Within r²SCAN, CdSnN2 [No. 141] is found to have a density of states within about 0.2 eV of the Fermi energy of 0.048 states/eV per atom, a VRH shear modulus G of 78.28 GPa, a modulus of elasticity (Hill average) of 201.3 GPa, a single-crystal elastic constant C11 of 252.3 GPa, a single-crystal elastic constant C12 of 143.5 GPa and a single-crystal elastic constant C13 of 112.1 GPa.
Within HISS+SOC, NbRh3 [No. 194] is found to have a calculated energy band gap of 0.0 eV.
Within r²SCAN, LaBi2 [No. 129] (remark: doubtful: it includes the strain energy of another functional's geometry) is found to have an E − E(Cmcm) of 77.39 meV atom⁻¹.
Within MGGAC, Zn3N2 [No. 69] is found to have a density of states within about 0.2 eV of the Fermi energy of 0.061 states/eV per atom.
Within HSE06+D3, SnPt2S4Se2 [No. 156] (under biaxial strain of +0.75% in the (0001) plane) is found to have a calculated minimum direct energy gap of 1.649 eV, a ΔE vs. the undeformed cell of 1.389 meV atom⁻¹ and an average of the two in-plane principal stresses (tension taken as positive) of 1.429 GPa.
Within PBEsol, MoRh3Al2 [P4/mmm] (-1.5% uniaxial strain along [001]) is found to have a ΔE vs. the undeformed cell of 2.470 meV atom⁻¹ and an axial stress under uniaxial loading (tensile positive) of -3.936 GPa.
Within r²SCAN+D4, orthorhombic SiS2 is found to have a median optical excitation energy of 7.971 eV.
NiCr2S4 [No. 12] was studied in PBEsol, where its V/N equals 14 Å3/atom.
Within PBEsol, Heusler TiCo2Al [No. 225] (uniaxial strain ∥ [001]: +3%) is found to have a density of states within about 0.2 eV of the Fermi energy of 0.653 states/eV per atom, an avg. Fermi velocity vF of 2.508 10⁵ m/s, a spin polarization P close to the Fermi level of 33.53 %, a largest atomic spin magnetic moment of 0.497 Bohr magnetons and a ΔE vs. the undeformed cell of 6.171 meV atom⁻¹. In experiments on unstrained TiCo2Al (Fm-3m), the ordered moment is 0.35 μB (for Co).
Within rev-vdW-DF2, 1T-VSeS [P3m1] is found to have a calculated energy band gap of 0.0 eV.
Within r²SCAN, CaAu4In2 [No. 139] (in the unit cell of CaAu4Ag2) is found to have an average nearest-neighbor distance of 2.805 Å and a ⟨d⟩ from the In site to its 10 NNs of 2.869 Å.
Ti2Co4NiIr [No. 123] (in the unit cell of Ti2Co4IrPt) was studied in LDA, where its calculated energy band gap equals 0.0 eV.
Within PET-OMAD-S (machine-learned potential), Zr4B3C [No. 221] is found to have a polycrystalline longitudinal sound velocity of 7.036 km s⁻¹, an aggregate shear-wave velocity VS of 4.060 km s⁻¹ and a Debye temperature derived from elastic moduli of 558.4 K.
CoRuCuAl2 [No. 99] was studied in SCAN+rVV10, where its density of states within about 0.2 eV of the Fermi energy equals 0.655 states/eV per atom.
Within HSEsol, Ba3MnBi2O9 [No. 164] is found to have a V/N of 14 Å3/atom.
CsBaP [No. 129] was studied in r²SCAN+D4, where its V/N equals 43 Å3/atom.
Within HSE06, Sc3SiS2 [No. 71] is found to have a calculated energy band gap of 0.0 eV.
Within HSE12s+SOC, Ti3Pd5 [No. 123] (at 10 GPa) is found to have a density of states within about 0.2 eV of the Fermi energy of 0.476 states/eV per atom.
Within PBEsol, Ca2SiTe4 [No. 65] is found to have a unit cell dimension a of 9.300 Å, a b lattice parameter of 12.42 Å, a unit cell dimension c of 4.000 Å, a D_calc of 4.446 g/cm^3 and an average nearest-neighbor distance of 2.856 Å.
Within AM05, Mg4Pt3Hg [No. 123] (remark: doubtful: it includes the strain energy of another functional's geometry) is found to have a formation enthalpy of -0.6 eV atom⁻¹.
Within PBEsol, Rb2GeSe2O8 [No. 166] is found to have a V/N of 15 Å3/atom.
BaRh2B2 [No. 139] was studied in r²SCAN, where its V/N equals 18 Å3/atom. When BaRh2B2 (I4/mmm) is measured, the volume is 17.24 Å³/atom (diffraction).
Within HSE06, Pt7Ni5 [No. 25] (under biaxial strain of +1% in the (010) plane) is found to have a calculated energy band gap of 0.0 eV.
Within HSE06, Mg4Li3Ge [No. 166] is found to have a calculated energy band gap of 0.0 eV.
Within rVV10, C18H14N2S4 [P21/c] (+1% biaxial strain in the (100) plane) is found to have a calculated minimum direct energy gap of 2.310 eV.
MgCdHg2Se4 [No. 2] (under biaxial strain of -1.2% in the (010) plane) was studied in PBEsol, where its average electron effective mass equals 0.39 m₀.
Within r²SCAN+D4+SOC, C10H11NTe [No. 2] is found to have an average electron effective mass of 2.50 m₀.
Within HSE06, Mg6Pd2AlGa [No. 25] is found to have a calculated energy band gap of 0.0 eV.
Within PBEsol, Co2PtNi4 [No. 44] is found to have a density of states within about 0.2 eV of the Fermi energy of 1.159 states/eV per atom, a spin polarization P close to the Fermi level of -71.10 % and a largest atomic spin magnetic moment of 1.797 Bohr magnetons.
BaCdSb2 [No. 129] was studied in optB88-vdW, where its calculated energy band gap equals 0.0 eV.
CsAgF6 [No. 148] was studied in HSE06, where its V/N equals 19 Å3/atom.
A two-dimensional crystal of TiS2 was studied in r²SCAN, where its calculated energy band gap equals 0.4 eV.